Computed values

Measurements on BaCdS2 (Pnma) at ambient pressure find a volume of 26.38 Å³/atom (diffraction). BaCdS2 (space group R-3m) (at 6 GPa) was studied in GGA-PBE, where its volume equals 24 Å³ per atom.
ordered LiTa$_{0.5}$Nb$_{0.5}$O$_3$ (space group No. 148) (+1.5% uniaxial strain along [11-20]) was studied in PET-MAD-S 1.6 (machine-learned potential), where its volume equals 11 Å³ per atom.
BaSrZrSnO6 (space group F-43m) was studied in DFT-LDA, where its volume equals 14 Å³ per atom.
Within MACE-MPA-0 (machine-learned potential), KLaNb$_2$O$_6$ (space group No. 123) is found to have a volume of 13 Å³ per atom.
Within GGA-PBEsol, Si$_2$CGe (space group No. 122) (-1.5% biaxial strain in the (100) plane) is found to have a volume of 15 Å³ per atom.
Within GGA-PBE, TaMoN2 (space group P-6m2) is found to have a volume of 11 Å³ per atom.
Within GFN1-xTB (tight binding), ordered Ga$_{0.5}$Al$_{0.5}$P (space group No. 46) is found to have a volume of 22 Å³ per atom.
Within r²SCAN, Zr$_2$WTiSi$_4$ (space group No. 6) (-1.6% uniaxial strain along [100]) is found to have a volume of 16 Å³ per atom.
Within r²SCAN, Ga$_4$Al$_2$P$_3$As$_3$ (space group No. 156) (+1% uniaxial strain along [11-20]) is found to have a volume of 22 Å³ per atom.
CSi$_5$ (space group No. 156) was studied in DFT-LDA, where its volume equals 16 Å³ per atom.
GeBiSbSe4 (space group I-4m2) (at 3 GPa) was studied in DFT-LDA, where its volume equals 25 Å³ per atom.
Within GGA-PBEsol, Na2Ni2CS (space group P4mm) (+1% biaxial strain in the (001) plane) is found to have a volume of 17 Å³ per atom.
Within GGA-PBE, Mg$_2$LaSbO$_6$ (space group No. 148) is found to have a volume of 14 Å³ per atom.
CrNiSTe (space group No. 156) was studied in SevenNet-l3i5 (machine-learned potential) (remark: doubtful: it relaxed to a cell whose proportions differ from the given one's by over 8%), where its volume equals 18 Å³ per atom.
When unstrained Sc3BSn (Pm-3m) is measured, the volume is 19.10 Å³/atom (diffraction). Sc$_3$BSn (space group No. 221) (+1% uniaxial strain along [111]) was studied in PET-OMat-S (machine-learned potential), where its volume equals 20 Å³ per atom.
As measured, unstrained SiO2 (P6222) has a volume of 13.23 Å³/atom (diffraction). SiO$_2$ (space group No. 180) (-3% biaxial strain in the (0001) plane) was studied in GGA-PBE, where its volume equals 14 Å³ per atom.
Within MACE-MPA-0+D3(BJ) (machine-learned potential), HfGeTi2O8 (space group Pmm2) is found to have a volume of 12 Å³ per atom.
SrAl$_2$HfO$_6$ (space group No. 123) (at 5 GPa) was studied in GGA-PBEsol, where its volume equals 10 Å³ per atom.
Within GGA-PBE, LiAuS2 (space group C2/c) is found to have a volume of 20 Å³ per atom.
MoSiC2 (space group P63mc) (-1% biaxial strain in the (0001) plane) was studied in GGA-PBE, where its volume equals 12 Å³ per atom.
Zr3CN2 (space group C2/m) (C2/m order with 56% unlike pairs) was studied in optB88-vdW, where its volume equals 13 Å³ per atom.
Within SevenNet-0 (machine-learned potential), KPdIn (space group No. 216) is found to have a volume of 28 Å³ per atom.
Within DFT-LDA, AgInSn$_2$ (space group No. 187) (-2% uniaxial strain along [11-20]) is found to have a volume of 25 Å³ per atom.
Within LDA+U, Pb$_3$ZrTi$_2$O$_9$ (space group No. 99) is found to have a volume of 13 Å³ per atom.
NbMoC2 (space group Pmm2) (+0.5% biaxial strain in the (001) plane) was studied in r²SCAN, where its volume equals 11 Å³ per atom.
Sr$_2$ZrSnO$_6$ (space group No. 83) (-0.5% biaxial strain in the (110) plane) was studied in PET-OMat-S (machine-learned potential), where its volume equals 14 Å³ per atom.
Within GGA-PBE, Ta$_2$TiC$_3$ (space group No. 164) is found to have a volume of 11 Å³ per atom.
Within PET-OMat-S (machine-learned potential), Ni2OSe (space group R-3m) is found to have a volume of 14 Å³ per atom.
Experimentally, AlAs (F-43m) has a volume of 22.67 Å³/atom (diffraction). Within GGA-PBEsol, wurtzite AlAs (space group P63mc) is found to have a volume of 23 Å³ per atom.
As measured, unstrained BaSe3 (P-421m) has a volume of 28.15 Å³/atom (diffraction). Within DFT-LDA, BaSe3 (space group P-421m) (+1.5% uniaxial strain along [100]) is found to have a volume of 26 Å³ per atom.
PtAuSn$_8$ (space group No. 21) (+2.4% biaxial strain in the (010) plane) was studied in PET-OMAD-S (machine-learned potential), where its volume equals 25 Å³ per atom.
Within r²SCAN, ordered Ir$_2$Si$_{0.5}$Ge$_{0.5}$ (space group No. 187) is found to have a volume of 14 Å³ per atom.